monoclinic In₂SrO₄ (#5) by r2SCAN (remark: without LO-TO splitting) => highest phonon wavenumber at q = 0 (without LO–TO splitting) 618 cm^-1
A15 IrTi₃, (001) in-plane biaxial strain of +3.6%, no out-of-plane cell relaxation by r2SCAN (remark: without LO-TO splitting) => highest phonon wavenumber at q = 0 (without LO–TO splitting) 305 cm^-1
rhombohedral TiLa₂CaO₆ (#148) by MACE-MPA-0 (machine-learned potential) (remark: without LO-TO splitting) => highest phonon wavenumber at q = 0 (without LO–TO splitting) 661 cm^-1
tetragonal Sc₂Te (#139), +3% (001) biaxial strain by HSE06 (remark: without LO-TO splitting) => highest phonon wavenumber at q = 0 (without LO–TO splitting) 277 cm^-1
monoclinic AuSr₆N (#12) by r2SCAN (remark: without LO-TO splitting) => highest phonon wavenumber at q = 0 (without LO–TO splitting) 270 cm^-1
orthorhombic HgI (#67) by optB88-vdW (remark: without LO-TO splitting) => highest phonon wavenumber at q = 0 (without LO–TO splitting) 117 cm^-1; vs expt.: HgI (I4/mmm): highest zone-centre phonon = 194 cm⁻¹ (Raman and infrared spectroscopy)
NiSi2 (Fm-3m), +3% uniaxial strain along [110] by GFN1-xTB (tight binding) (remark: without LO-TO splitting) => highest phonon wavenumber at q = 0 (without LO–TO splitting) 241 cm^-1
tetragonal Al₂AgZr (#123) by PBEsol (remark: without LO-TO splitting) => highest phonon wavenumber at q = 0 (without LO–TO splitting) 313 cm^-1
tetragonal InWTi₂ (#123) by PET-OMat-S (machine-learned potential) (remark: without LO-TO splitting) => highest phonon wavenumber at q = 0 (without LO–TO splitting) 282 cm^-1
tetragonal AgNa₂AsS₄ (#82) by r2SCAN+D3(BJ) (remark: without LO-TO splitting) => highest phonon wavenumber at q = 0 (without LO–TO splitting) 405 cm^-1
tetragonal In₅P₄Sb (#119) by GFN1-xTB (tight binding) (remark: without LO-TO splitting) => highest phonon wavenumber at q = 0 (without LO–TO splitting) 345 cm^-1
Bi2O2Te (I4/mmm), +1% uniaxial strain along [001] by PET-MAD-S 1.6 (machine-learned potential) (remark: without LO-TO splitting) => highest phonon wavenumber at q = 0 (without LO–TO splitting) 395 cm^-1